Within GGA-PBEsol, orthorhombic Cu₂NiO₄ (No. 74) is found to have a density of states within about 0.4 eV of the Fermi level of 0.672 states/eV per atom.
Within r²SCAN, the (001) facet of orthorhombic Ti₂NbN₃ (No. 71) (9.1-Å-thick slab) (remark: doubtful: it includes the strain energy of another functional's geometry) is found to have a surface energy of 2.76 J/m2.
The neutral Hf vacancy in hexagonal HfZrN₂ (No. 187) (periodic cell with 36 atoms) was studied in GGA-PBE, where its density of states within about 0.4 eV of the Fermi level equals 0.271 states/eV per atom.
Within GGA-PBE, a film with its surfaces parallel to the (001) planes of MnAlGe (thickness ≈ 12 Å) is found to have a density of states within about 0.2 eV of the Fermi level of 0.486 states/eV per atom, a spin polarisation near the Fermi level of 7.17 % and a largest spin moment on one atom of 2.045 μB.
Within SevenNet-0 (machine-learned potential), the neutral Ni vacancy in nisbite (NiSb₂) (24-atom host supercell, Ni-rich regime) is found to have a defect formation energy of 1.06 eV.
Within PBE+D3(BJ), orthorhombic InOBr (No. 59) is found to have a lattice constant a of 3.656 Å, a lattice constant b of 4.084 Å, a lattice constant c of 8.691 Å, a density of 5.394 g/cm³, a mean distance to the nearest neighbour of 2.328 Å and a mean spacing of the layers of 8.691 Å. As measured, InOBr (Pmmn) has a = 3.611 Å (quoted from ICSD 24059, on the paper's own axes).
A neutral Cu interstitial in PtS (P42/mmc) (under -1% of biaxial strain in the (001) plane, 32-atom cell) was studied in GGA-PBEsol, where its largest shift of a host atom equals 0.204 Å.
A Bi substitutional on Sb (site 4 of 4) in monoclinic BaCaSb₄ (No. 6) (sublattice concentration 1/16) was studied in PW91 (remark: doubtful: it includes the strain energy of another functional's geometry), where its substitution energy equals 0.09 eV.
Ni3S4 (I41/amd) was studied in revPBE, where its density of states within about 0.4 eV of the Fermi level equals 0.577 states/eV per atom.
The (001) facet of β-Hg (No. 139) (13.3-Å-thick slab) was studied in GGA-PBEsol, where its work function equals 4.53 eV. Experimentally, Hg (solid, R-3m) has a work function of 4.49 eV.
Within GGA-PBE, a vanadium substitutional on Ta in orthorhombic Ta₂NbGe₆ (No. 21) (sublattice concentration 1/8) is found to have a substitution energy of 0.26 eV.
Ta (Im-3m) was studied in r²SCAN, where its volume equals 18.1 Å³/atom. When it is measured, the volume is 18.06 Å³/atom (diffraction).
The (112̄0) facet of rhombohedral GeC (No. 166) (4.9-Å-thick slab) was studied in HSEsol, where its work function equals 4.70 eV.
Within HSE, the (100) surface of alpha-cristobalite SiO2 (P41212) (5.0 Å film) is found to have a calculated band gap of 7.52 eV. Measurements on bulk SiO2 (amorphous, fused silica) find a band gap of 9.0 eV (298 K).
The (0001) facet of β-MoSi₂ (11.0-Å-thick slab) was studied in rev-vdW-DF2 (remark: doubtful: it includes the strain energy of another functional's geometry), where its surface energy equals 2.32 J/m2.
Within GGA-PBEsol, WC-type MoN (No. 187) is found to have a density of states within about 0.2 eV of the Fermi level of 0.554 states/eV per atom and a mean Fermi velocity of 6.191 10⁵ m/s.